At the DFT (PBE) level, CHfNTi in R3m shows an a of 3.155 Å, a lattice parameter c of 15.39 Å, a density of 9.478 g/cm3, an average distance from each atom to its closest neighbor of 2.208 Å, a minimum first-shell distance around Hf of 2.256 Å and a longest Hf bond length in the first coordination shell of 2.261 Å.

According to r2SCAN meta-GGA, Cu5Pt in Cmmm (-2% uniaxial strain along [001]) has an a of 3.716 Å, a b lattice parameter of 10.90 Å, a lattice parameter c of 3.601 Å, a density of 11.67 g/cm3, an average distance from each atom to its closest neighbor of 2.530 Å and a minimum first-shell distance around Pt of 2.587 Å.

According to DFT (PBE), Al2GaInS6 in R3 has an a of 6.265 Å, a lattice parameter c of 16.89 Å, a density of 3.739 g/cm3 and an average distance from each atom to its closest neighbor of 2.433 Å.

According to DFT (PBE), cinnabar-type CdTe in P3121 (-0.75% biaxial strain in the (0001) plane) has an a of 4.565 Å, a lattice parameter c of 10.54 Å, a density of 6.288 g/cm3, an average distance from each atom to its closest neighbor of 2.876 Å, a minimum first-shell distance around Te of 2.876 Å and a longest Te bond length in the first coordination shell of 2.884 Å. In the lab, unstrained CdTe (cubic, F-43m) shows a density of 5.86 g/cm³.

According to DFT (PBEsol), O6SnSr2Zr in P4/mmm has an a of 5.781 Å, a lattice parameter c of 4.118 Å, a density of 5.806 g/cm3 and an average distance from each atom to its closest neighbor of 2.212 Å.

At the DFT (PBE) level, Co5NiRu in Cm (+2.4% uniaxial strain along [010]) shows an a of 8.373 Å, a b lattice parameter of 2.589 Å, a lattice parameter c of 7.433 Å, a density of 9.397 g/cm3, an average distance from each atom to its closest neighbor of 2.486 Å and a minimum first-shell distance around Ni of 2.478 Å.

At the PBE+U level, As2FeO8Sr2 in C2/m shows an a of 12.04 Å, a b lattice parameter of 5.425 Å, a lattice parameter c of 6.887 Å and a cell angle beta (conventional cell) of 108.5 deg.

At the PBE+U level, Eu2HfO6Ti in Fm-3m shows an a of 8.076 Å.

According to DFT (PBEsol), Mo4Cr2CN5 in P3m1 (-3.6% biaxial strain in the (0001) plane) has an a of 2.693 Å, a lattice parameter c of 16.78 Å, a density of 8.979 g/cm3, an average distance from each atom to its closest neighbor of 2.074 Å, a minimum first-shell distance around Cr of 1.988 Å and a longest Cr bond length in the first coordination shell of 2.015 Å.

At the DFT (PBEsol) level, CoFeNiPd in Pmmm shows an a of 3.567 Å, a b lattice parameter of 3.587 Å, a lattice parameter c of 3.691 Å, a density of 9.842 g/cm3, an average distance from each atom to its closest neighbor of 2.529 Å and a minimum first-shell distance around Pd of 2.529 Å.

According to r2SCAN meta-GGA, C4MoNbW2 in Pmm2 (at 5 GPa) has an a of 2.924 Å, a b lattice parameter of 5.673 Å, a lattice parameter c of 5.092 Å, a density of 11.89 g/cm3 and an average distance from each atom to its closest neighbor of 2.181 Å.

At the DFT (PBEsol) level, SeTeZn2 in P3m1 shows an a of 4.132 Å, a lattice parameter c of 6.793 Å, a density of 5.577 g/cm3 and an average distance from each atom to its closest neighbor of 2.488 Å.

At the DFT (PBEsol) level, Zn4SSe3 in Pm shows an a of 6.455 Å, a b lattice parameter of 3.931 Å, a lattice parameter c of 6.807 Å, a density of 5.099 g/cm3, an average distance from each atom to its closest neighbor of 2.382 Å and a cell angle beta (conventional cell) of 90.02 deg.

According to DFT (PBEsol), monoclinic RbTaO3 in C2/m has an a of 9.609 Å, a b lattice parameter of 8.515 Å, a lattice parameter c of 8.121 Å, a density of 6.311 g/cm3, an average distance from each atom to its closest neighbor of 2.086 Å and a cell angle beta (conventional cell) of 95.09 deg. Experiment gives RbTaO3 (C2/m) a = 9.589, b = 8.505, c = 8.135 Å (X-ray diffraction, on the paper's own axes).

According to r2SCAN meta-GGA, La2O7Ti2 in Cmc21 (+2% biaxial strain in the (001) plane) has an a of 3.992 Å, a b lattice parameter of 26.11 Å, a lattice parameter c of 5.468 Å, a density of 5.659 g/cm3, an average distance from each atom to its closest neighbor of 1.993 Å and a minimum first-shell distance around Ti of 1.798 Å. Measurements on unstrained La2O7Ti2 (monoclinic layered perovskite, P21) find a density of 5.78 g/cm³ (theoretical density from unit cell).

According to DFT (PBEsol), ferroelectric CsH2O4P (-2.4% biaxial strain in the (001) plane) has an a of 4.757 Å, a b lattice parameter of 6.116 Å, a lattice parameter c of 8.001 Å, a density of 3.387 g/cm3, an average distance from each atom to its closest neighbor of 1.444 Å and a minimum first-shell distance around P of 1.517 Å. Experiment gives CsH2O4P (P21) a = 7.899, b = 6.294, c = 4.898 Å (100 K, on the paper's own axes). Experiment gives unstrained CsH2O4P (P21/m) a density of 3.304 g/cm³ (298 K).

According to DFT (PBE), LaCo4B in P6/mmm has an a of 5.137 Å and a lattice parameter c of 6.815 Å. In the lab, it shows a = 5.185 Å (CeCo4B type, 298 K).

According to DFT (PBE), HfTiV2O8 in Cmm2 (-2.4% uniaxial strain along [100]) has an a of 6.369 Å, a b lattice parameter of 6.663 Å, a lattice parameter c of 6.138 Å, a density of 5.817 g/cm3, an average distance from each atom to its closest neighbor of 1.877 Å and a minimum first-shell distance around V of 1.779 Å.

At the DFT (PBE) level, La2LuO6Y in Pm (-1.2% uniaxial strain along [010]) shows an a of 6.034 Å, a b lattice parameter of 3.811 Å, a lattice parameter c of 6.520 Å, a density of 7.064 g/cm3, an average distance from each atom to its closest neighbor of 2.293 Å and a minimum first-shell distance around Y of 2.220 Å.

At the PBE+D3(BJ) level, Se4Sn3Te2 in P-3m1 (+1% biaxial strain in the (0001) plane) shows an a of 3.942 Å, a lattice parameter c of 18.11 Å, a density of 6.318 g/cm3, an average distance from each atom to its closest neighbor of 2.819 Å, a minimum first-shell distance around Sn of 2.756 Å and a longest Sn bond length in the first coordination shell of 2.934 Å.

At the DFT (PBE) level, NiPdPt2Si4 in Pm (at 12 GPa) shows an a of 5.423 Å, a b lattice parameter of 3.445 Å, a lattice parameter c of 5.852 Å, a density of 10.14 g/cm3 and an average distance from each atom to its closest neighbor of 2.359 Å.

According to DFT (PBE), Pb4S4SeSn2Te in Amm2 (+1% biaxial strain in the (001) plane) has an a of 6.098 Å, a b lattice parameter of 6.103 Å, a lattice parameter c of 19.23 Å, a density of 6.500 g/cm3, an average distance from each atom to its closest neighbor of 2.820 Å and a minimum first-shell distance around Se of 3.002 Å.

According to DFT (PBEsol), C15 Al2Ca in Fd-3m (at 0.5 GPa) has an a of 7.927 Å, a density of 2.508 g/cm3, an average distance from each atom to its closest neighbor of 2.964 Å, a minimum first-shell distance around Al of 2.803 Å, a longest Al bond length in the first coordination shell of 2.803 Å and a volume strain ε_V of -0.822 %. When Al2Ca (C15 (Cu2Mg type), Fd-3m) at ambient pressure is measured, a = 8.04 Å (diffraction). When Al2Ca (Fd-3m) at ambient pressure is measured, the density is 2.405 g/cm³ (X-ray density).

At the DFT (PBEsol) level, smithsonite (ZnCO3) in R-3c (+0.75% biaxial strain in the (0001) plane) shows an a of 4.700 Å, a lattice parameter c of 14.77 Å, a density of 4.422 g/cm3, an average distance from each atom to its closest neighbor of 1.459 Å, a minimum first-shell distance around Zn of 2.114 Å and a longest Zn bond length in the first coordination shell of 2.114 Å. When unstrained ZnCO3 (R-3c) is measured, the density is 4398 kg/m³ (293 K). When unstrained ZnCO3 (calcite type, R-3c) is measured, a = 4.652, c = 15.025 Å.